formula & symmetry & case & method & result & expt. \\
\hline
InTe & P63/mmc & - & PBE+D3(BJ) & incompressibility 24 GPa & InTe (I4/mcm): bulk modulus = 28.7 GPa (high-pressure diffraction) \\
zinc-blende SiGe & F$\bar{4}$3m & at 2 GPa & GFN1-xTB (tight binding) & mean atomic volume 23 Å^3/atom & - \\